TiVGe2Si2 (C2) was studied in PBEsol, where its atomic volume equals 14.0 Å^3/atom.

Within PBE, Mg6SeTe5 (P-3m1) is found to have an atomic volume of 26.2 Å^3/atom.

cubic STO (Pm-3m) (at 12 GPa) was studied in PBE (remark: without LO-TO splitting), where its maximum zone-center phonon frequency (no LO-TO splitting) equals 577 cm^-1. Experiment gives SrTiO3 (cubic perovskite, Pm-3m) at ambient pressure a highest zone-centre phonon of 546.1 cm⁻¹ (single crystal, 300 K, FTIR reflectivity).

W6CdSiSe6 (P-6) was studied in PBE, where its DOS within ~0.4 eV of EF equals 0.341 states/eV per atom.